AlNi4Lu [F-43m] by rMS-RPBEl -> N(E) within ~0.2 eV of EF 0.767 states/eV per atom
Sn3Pd2 [P-3m1] by HSE06 -> lowest optical-branch frequency at the BZ center (negative for an imaginary mode) 44.80 1/cm
Sn2Pd [Pnnm] by optB88-vdW -> ΔHf -0.33 eV atom⁻¹ [observed: Sn2Pd (I41/acd): formation enthalpy = -150 kJ/mol, or -0.518 eV per atom (at 300 K, by direct drop calorimetry)]
Bi4Al2Ga3Sb [P1] by r²SCAN -> N(E) within ~0.4 eV of EF 0.043 states/eV per atom, maximum zone-centre phonon frequency ω_max of the modelled cell 291.3 1/cm, energy of mixing ΔE_mix (reference states: Ga3Al2Sb5 and Ga3Al2Bi5, both in space group C2) 4.146 meV/atom
GaFe5 [Cmmm], +1.6% (001) biaxial strain by PBEsol -> N(E) within ~0.2 eV of EF 0.927 states/eV per atom, near-EF spin polarization -13.73 %, highest spin moment of any atom 2.358 Bohr magnetons, elastic strain energy 2.651 meV/atom, mean in-plane stress σ∥ (positive = tensile) 2.153 GPa
PbTiO3 (lead titanate) [P2_1/m], -1.5% (100) biaxial strain by r²SCAN -> elastic strain energy 1.676 meV/atom, mean in-plane stress σ∥ (positive = tensile) -1.157 GPa
PtAg9 [P4/mmm] by GFN1-xTB (tight binding) (remark: without LO-TO splitting) -> highest phonon wavenumber at q = 0 (without LO–TO splitting) 162 1/cm
CuInCa2P2 [P-6m2] by HSE06 -> computed band gap 0.00 eV
Be2Cd2ZnHgS6 [Cm] by r²SCAN -> computed band gap 1.75 eV
Nb4TiMo [P-3m1] by HSE06 -> volume 17.1 Å³ per atom
HgZn6S6Se [R3m] by PBEsol -> lowest optical-branch frequency at the BZ center (negative for an imaginary mode) 23.85 1/cm
PdRh3Ca2 [R-3m] by r²SCAN -> volume 17.8 Å³ per atom
CuCaGeH [P4/nmm] by PBEsol -> ρ(300 K) 38.3 μΩ cm
MoIr3 [P63/mmc] by optB86b-vdW -> volume 14.5 Å³ per atom [observed: volume = 14.29 Å³/atom (diffraction)]
Ag4Br3I [Pm-3m] by PBEsol -> maximum zone-centre phonon frequency ω_max of the modelled cell 131.4 1/cm
In2Ba [Fd-3m] by SevenNet-0 (machine-learned potential) -> ΔHf -0.47 eV atom⁻¹
YCdRbCl6 [P312] by PBEsol -> c44 6.09 GPa, maximum zone-centre phonon frequency ω_max of the modelled cell 258.6 1/cm, Poisson's ratio (Voigt–Reuss–Hill average) 0.328, isotropic aggregate VP 2.776 km/s, polycrystalline transverse sound velocity 1.405 km/s, elastic Debye temperature θD 147.5 K
Hg2SSe [I-42d] by PET-OMat-S (machine-learned potential) -> volume 28.8 Å³ per atom
CaSWO6 [P3] by SevenNet-0 (machine-learned potential) -> volume 14.4 Å³ per atom
Hg4Be2TeSe5 [Cm] by HSE06 -> computed lowest direct band-gap energy E_dir 1.029 eV
GaFeMn2 [P4/mmm] by AM05 -> magnetic moment 1.41 μB per atom [observed: GaFeMn2 (tetragonal Heusler (D0_22-type), I4/mmm): saturation moment per atom = 0.1775 μB (5 K, magnetometry)]
Te [P3121] by PET-OMAD-S (machine-learned potential) (remark: without LO-TO splitting) -> highest phonon wavenumber at q = 0 (without LO–TO splitting) 132 1/cm [observed: highest zone-centre phonon = 141 cm⁻¹ (Raman at room temperature)]
GePb3 [I-42d] by TASK -> N(E) within ~0.2 eV of EF 0.178 states/eV per atom
ZrWGe2 [P-6m2] by PBEsol -> ρ(300 K) 19.3 μΩ cm
NaPS2 [C2/c] by r²SCAN -> ΔHf -0.67 eV atom⁻¹
TiAl3-type InPd3, ε_[110] = +0.75%, uniaxial by LAK -> computed band gap 0.00 eV
Al2Zn2O5 [Ima2] by r²SCAN -> lowest optical-branch frequency at the BZ center (negative for an imaginary mode) -90.28 1/cm, direction-averaged optical dielectric constant 3.623, n∞ (orientational average) 1.903
33R-silicon carbide, +1.5% (0001) biaxial strain by PBEsol -> lowest optical-branch frequency at the BZ center (negative for an imaginary mode) 82.06 1/cm, direction-averaged optical dielectric constant 7.256, n∞ (orientational average) 2.694, linear birefringence (e-ray index minus o-ray index) 0.024 [observed: unstrained SiC (phase not stated): electronic permittivity = 6.52 (300 K), size of the birefringence = 0.043 (visible); unstrained SiC (wurtzite, P63mc): refractive index = 2.654]
AuLa2CaSr [P4/mmm] by MACE-MPA-0 (machine-learned potential) (remark: without LO-TO splitting) -> highest phonon wavenumber at q = 0 (without LO–TO splitting) 191 1/cm
AuAgIn [F-43m] by PET-OMat-S (machine-learned potential) -> ΔHf -0.10 eV atom⁻¹
Cs2GeCl5Br [I4mm] by PET-OMat-S (machine-learned potential) -> B0 8 GPa
Zr2CaTeO8 [Cmmm] by HSEsol -> lowest optical-branch frequency at the BZ center (negative for an imaginary mode) 106.3 1/cm